Calculations on 1T-PdSe2 with r²SCAN+rVV10 yield a mean absorption cross section per unit volume of a small sphere in water at wavelengths from 700 to 1350 nm of 3.8 μm² per μm³ and a mean absorption cross section per unit volume of a small sphere in water at wavelengths from 400 to 700 nm of 13.1 μm² per μm³.
With DFT-r2SCAN, we obtain for LiCa2C3H [P4/mbm] a volume of 12.4 Å³/atom. Experimentally, it has a volume of 12.48 Å³/atom (150 K, diffraction).
Calculations on PtCaP [P6_3/mmc] with a learned potential, harmonic, on a structure that the potential relaxed and DFT didn't yield a frequency of the softest zone-centre optic mode with a machine-learning interatomic potential (negative when imaginary) of 60 1/cm, a MLIP highest zone-center phonon frequency without the non-analytical correction of 341 1/cm, a lowest cell-doubling zone-boundary phonon frequency (MLIP, imaginary modes shown as negative) of 41 1/cm, a largest imaginary phonon frequency from a machine-learning potential (given as negative, 0 if none) of 0 1/cm, a phonon ω_max (MLIP) of 383 1/cm and an average phonon frequency from a machine-learning interatomic potential of 179 1/cm.
Calculations on chalcopyrite AlCuS2 with DFT-r2SCAN (remark: without LO-TO splitting) yield a maximum zone-center phonon frequency (no LO-TO splitting) of 442 1/cm. Measurements on AlCuS2 (I-42d) find a highest zone-centre phonon of 446 cm⁻¹ (single crystal, 300 K, Raman scattering).
Calculations on Tl2SiS3 [P-1] with DFT-r2SCAN yield a crystallographic density D_x of 5.42 g cm⁻³, a decomposition energy ΔE_d (compound minus competing phases) of -10 meV/atom and an atomization energy per atom of 3.64 eV/atom. As measured, Tl2SiS3 (P-1) has a density of 5.62 g/cm³ (triclinic, calculated from lattice parameters, X-ray).
With linear response in PBEsol, we obtain for PbPdLi2 [F-43m] a λ_ep of 0.47.
Calculations on KReN2 [P63/mmc] with DFT-HSE06 yield a theoretical band gap of 0.30 eV.
With DFT-r2SCAN, we obtain for PbRb2GeCl6 [Pc] a heat of formation of -1.60 eV/atom.